Calculated properties

crystal, symmetry, system, theory, remark, result, experiment
tetragonal Cs2ScI5, P4/mmm, -, DFT (PBEsol), -, calculated minimum direct energy gap 1.876 eV, -
Na2TiN2, P-3m1, -, r2SCAN meta-GGA, -, elastic stiffness constant C33 37.18 GPa; elastic stiffness constant C44 1.29 GPa; ν_H 0.302, -
tetragonal AmOCl, P4/nmm, uniaxial [110] strain of +2.25%, mBEEF, -, largest atomic spin magnetic moment 6.143 Bohr magnetons, -
orthorhombic Y2Al3, Cmcm, -, r2SCAN meta-GGA, -, density 3.849 g/cm^3; average nearest-neighbor distance ⟨d_NN⟩ 2.828 Å; length of lattice vector a 3.597 Å; b-axis lattice constant 27.50 Å; cell length c 4.514 Å; average Al-site bond length (first coordination sphere) 2.640 Å, -
triclinic ordered Au2Si0.25Ge0.75S3, P1, using the Ag8SiGe3S12 cell parameters, r2SCAN meta-GGA, doubtful, average electron effective mass 0.78 m_0, -
rhombohedral Sn7Ge6Si, R3m, -, PET-MAD-S 1.6 (machine-learned potential), -, elastic stiffness constant C44 23.08 GPa; ν_H 0.284; empirically estimated Vickers hardness 3.837 GPa; v_L (polycrystal) 3.978 km/s; S-wave velocity of the polycrystalline material 2.184 km/s; Debye temperature derived from elastic moduli 236.4 K, -
tetragonal SrMgLiSi2, P4_2/mmc, using the SrMgZnSi2 cell parameters, PET-OMat-S (machine-learned potential), -, Voigt–Reuss–Hill shear modulus 38.57 GPa; Young's modulus (Voigt–Reuss–Hill average) 91.09 GPa; elastic stiffness constant C11 86.43 GPa; elastic stiffness constant C12 20.20 GPa; elastic stiffness constant C13 29.23 GPa; elastic stiffness constant C33 101.0 GPa, -
monoclinic Y3AsS, P2_1/m, -, r2SCAN+SOC, -, DOS near E_F (about ±0.2 eV) 0.606 states/eV per atom, -
monoclinic TaWS5, C2/c, -, r2SCAN meta-GGA, -, DOS near E_F (about ±0.4 eV) 0.494 states/eV per atom, -
monoclinic C7H8N4S, P2_1, -, HSE06+D3, -, calculated band-gap energy 3.66 eV, -
monoclinic Pt2AlSi, P2_1/m, -, MACE-MPA-0 (machine-learned potential), -, Voigt–Reuss–Hill shear modulus 63.96 GPa; Young's modulus (Voigt–Reuss–Hill average) 170.0 GPa; ν_H 0.329; v_L (polycrystal) 4.596 km/s; S-wave velocity of the polycrystalline material 2.321 km/s; Debye temperature derived from elastic moduli 310.3 K, -
triclinic C32H34N2O2Se2, P-1, -, DFT-LDA, doubtful: it includes the strain energy of another functional's geometry, ΔH_f -0.14 eV per atom, -
Mo6SnGa, P4/mmm, -, PET-MAD-S 1.6 (machine-learned potential), -, ΔH_f 0.17 eV per atom, -
rhombohedral IrIn6O12, R-3, -, DFT-LDA, doubtful: it includes the strain energy of another functional's geometry, ΔH_f -1.71 eV per atom, -
tetragonal SrTiO3, -, -1% biaxial strain parallel to (001), DFT (PBEsol), -, length of lattice vector a 5.441 Å; cell length c 7.872 Å; density 5.229 g/cm^3; average nearest-neighbor distance ⟨d_NN⟩ 2.076 Å; minimum first-shell distance around Sr 2.600 Å; longest Sr bond length in the first coordination shell 2.914 Å, "unstrained SrTiO3 (I4/mcm): a = 5.511, c = 7.796 Å (diffraction); unstrained SrTiO3 (isometric, Pm-3m): density = 5.13 g/cm³ (single crystal)"
orthorhombic NbMo5, Cmmm, -, DFT (PBEsol), without LO-TO splitting, top zone-centre optical mode 272 cm⁻¹, -
rutile TiO2, -, -, DFT (PBEsol), -, ΔH_f -3.14 eV per atom, "formation enthalpy = -945 kJ/mol (rutile, 298 K)"
rhombohedral CsBiS2, R3m, -, PET-MAD-S 1.6 (machine-learned potential), -, B_0 38 GPa, -
cubic ordered Mg0.25Zn0.75Se, P-43m, -, r2SCAN meta-GGA, -, hole effective mass (harmonic mean over directions) 0.340 m_0; Voigt–Reuss–Hill shear modulus 25.64 GPa; Young's modulus (Voigt–Reuss–Hill average) 67.43 GPa; elastic stiffness constant C11 81.85 GPa; elastic stiffness constant C12 50.18 GPa, -
C3H9BrSn, P21/m, -, PBE0, -, calculated band-gap energy 6.42 eV, -
CoPd3Sn4, P-3m1, on the lattice of CoCu3Sn4, r2SCAN meta-GGA, -, elastic stiffness constant C33 335.9 GPa; elastic stiffness constant C44 79.85 GPa; ν_H 0.368; v_L (polycrystal) 4.886 km/s; S-wave velocity of the polycrystalline material 2.235 km/s; Debye temperature derived from elastic moduli 285.9 K, -
Hg2Mg4S2Te3Se, Cm, -, DFT (PBEsol), doubtful: the gap is so narrow that the bands may be inverted, hole effective mass (harmonic mean over directions) 0.130 m_0, -
CsCl-type RhIn, Pm-3m, uniaxial [111] strain of +0.5%, r2SCAN+rVV10, -, "DOS near E_F (about ±0.2 eV) 0.581 states/eV per atom; average band velocity magnitude at E_F 3.904 10⁵ m/s; strain-induced change in total energy 0.266 meV per atom; σ (uniaxial, tension positive) 1.066 GPa", -
monoclinic Fe7Ni3, C2/m, uniaxial [001] strain of +2%, HISS, -, calculated band-gap energy 0.00 eV, -